First-principles data

CoIn8Y2 in P4/mmm
functional: r²SCAN
formation energy per atom: -0.39 eV atom⁻¹

As5Fe12 in R32
functional: r²SCAN
net magnetic moment μ: 1.69 μ_B/atom

CuF4Na in C2/m
functional: r²SCAN
mean atomic volume: 12.5 A^3/atom

I2Mn in I-42d
functional: r2SCAN+U
maximum altermagnetic splitting ΔE_max: 0.19 eV
energy of the lowest non-altermagnetic order relative to the lowest altermagnetic order: 7.4 meV per magnetic atom

FeFrMo2O8 in Pnma
functional: r2SCAN+U
formation energy per atom: -1.97 eV atom⁻¹

Cl3CsCu in Pbcn
functional: r²SCAN
formation energy per atom: -1.41 eV atom⁻¹

F8LuU in P-4
functional: r2SCAN+U
remark: the magnetic order is undecided
site magnetic moment (max.): 0.87 μB
magnetic polarization J: 0.09 T
energy of the lowest non-ferromagnetic order relative to the ferromagnetic state: 0.0 meV per magnetic atom

BeCr2F7 in C2/c
functional: r2SCAN+U
net magnetic moment μ: 0.70 μ_B/atom

B3Rh4Ru3 in P6_3mc
functional: r²SCAN
mean atomic volume: 11.5 A^3/atom

Na2CuMnCl6 in P21/c
functional: r2SCAN+rVV10
mean atomic volume: 20.7 A^3/atom

Li2O9V7 in C2/m
functional: r²SCAN
net magnetic moment μ: 0.00 μ_B/atom

Cl3RaTl in Pnma
functional: r²SCAN
net magnetic moment μ: 0.00 μ_B/atom

AgICl8 in C2/c
functional: GGA-PBE
computed Eg^dir: 1.62 eV

CsAlF3 in Fm-3m
functional: r²SCAN
calculated density: 4.09 g/cm3
signed distance to the hull of all other phases (positive above): 310 meV per atom
energy of cohesion: 4.41 eV atom⁻¹

Au3Cs4PtRb in P6_3/mmc
functional: GGA-PBE
mean atomic volume: 47.9 A^3/atom

Bi2RaSr2 in Pnma
functional: r2SCAN+rVV10
net magnetic moment μ: 0.00 μ_B/atom

Cs2NiIrO6 in P-3m1
functional: r²SCAN
net magnetic moment μ: 0.00 μ_B/atom

F7K3Ni2 in I4/mmm
functional: r2SCAN+U
calculated density: 3.60 g/cm3
signed distance to the hull of all other phases (positive above): -1 meV per atom

LiFe4RuO8 in C2/m
functional: r2SCAN+U
mean atomic volume: 10.4 A^3/atom

FeSbTi in P4/nmm, nonmagnetic calculation
functional: r2SCAN+rVV10
computed bandgap energy: 0.00 eV

rhombohedral F3Fe
functional: PBE+U
net magnetic moment μ: 0.00 μ_B/atom

KP4Ru4 in Cmmm
functional: r2SCAN+rVV10
mean atomic volume: 21.5 A^3/atom

SrSO4 in I41/a
functional: GGA-PBE
mean atomic volume: 13.3 A^3/atom
measured: SrSO4 (Pnma): volume 12.83 Å³/atom (diffraction)

EuNaO3Zn in P6_3mc
functional: r²SCAN
remark: the magnetic order is undecided
site magnetic moment (max.): 5.94 μB
magnetic polarization J: 0.85 T
energy of the lowest non-ferromagnetic order relative to the ferromagnetic state: 0.0 meV per magnetic atom

CoCsFeO4 in I-4
functional: r²SCAN
mean atomic volume: 19.7 A^3/atom

BaIn2Rh3 in P6mm, nonmagnetic calculation
functional: r²SCAN
shear modulus μ: 45 GPa
E-modulus: 117 GPa

Li2O5Si2 in P2/c
functional: r²SCAN
computed Eg^dir: 6.18 eV

Co3NRh in Pm-3m
functional: r²SCAN
site magnetic moment (max.): 1.79 μB
magnetic polarization J: 1.44 T
magnitude of the spin polarisation P at the Fermi energy: 85 %
energy of the lowest non-ferromagnetic order relative to the ferromagnetic state: 154 meV per magnetic atom

BiEu4OSb in I4mm
functional: r2SCAN+rVV10
net magnetic moment μ: 4.00 μ_B/atom

LiMoO2 in P2_1/m
functional: r²SCAN
mean atomic volume: 9.2 A^3/atom

Ti3Ni3BeSi2 in P-62m
functional: r²SCAN
shear modulus μ: 78 GPa
E-modulus: 203 GPa

MnNaO3Sb in P-1
functional: r2SCAN+U
mean atomic volume: 16.6 A^3/atom